Q: What does PBEsol give for Li2VS2 [Fmm2]?
A: The magnetization M is 0.4 μB per atom.

Q: What does PBE give for Co2Zn2O2TeSe [P3m1] (m/n superlattice, m = 1, n = 1)?
A: The magnetization M is 0.7 μB per atom.

Task: estimate the PBEsol result for TiCrCoNiSb2 [R3m] (m/n superlattice, m = 1, n = 1).
Answer: magnetization M 0.5 μB per atom

Task: estimate the PBE+D3(BJ) result for VSnSe2S2 [P2/m] (m/n superlattice, m = 2, n = 2).
Answer: magnetization M 0.1 μB per atom

Task: estimate the r2SCAN result for FeMnB2 [Pmc2_1].
Answer: magnetization M 1.0 μB per atom
In the lab, FeMnB2 (alloy, Pnma) shows a saturation moment per atom of 0.6816 μB (magnetometry).

Task: estimate the vdW-DF-cx result for an ultrathin sheet of MnBi2Te4 (bilayer, parallel stacking, Te above subsurface Te).
Answer: magnetization M 0.7 μB per atom

Task: estimate the PBE result for La2MnCoGe2 [P-4m2] (remark: doubtful).
Answer: magnetization M 0.2 μB per atom

Q: What does WC give for MnFeC2O6 [R-3] (m/n superlattice, m = 1, n = 1) (remark: not the ground state)?
A: The magnetization M is 0.9 μB per atom.

Q: What does rev-vdW-DF2 give for FeB [Cmcm]?
A: The magnetization M is 0.6 μB per atom.
Experimentally, FeB (Pnma) has a saturation moment per atom of 0.56 μB (extrapolated to 0 K).

Q: What does revPBE give for VGeO4 [Cmmm] (m/n superlattice, m = 1, n = 1)?
A: The magnetization M is 0.2 μB per atom.

Q: What does PBEsol give for CoNiAg2Cu4 [P4/mmm] (m/n superlattice, m = 1, n = 1) (remark: not the ground state)?
A: The magnetization M is 0.2 μB per atom.

Task: estimate the RPBE result for YNiCo [Imma].
Answer: magnetization M 0.3 μB per atom

Task: estimate the LDA result for an ultrathin sheet of CrPI (2L, θ = 180°, P-over-hollow registry).
Answer: magnetization M 0.7 μB per atom

Task: estimate the WC result for CoNiSi2 [Pmm2].
Answer: magnetization M 0.1 μB per atom

Task: estimate the PBE result for Fe2CoRhN [P4/mmm] (1 + 1 superlattice).
Answer: magnetization M 1.4 μB per atom

Q: What does PBEsol give for an ultrathin sheet of VS2?
A: The magnetization M is 0.2 μB per atom.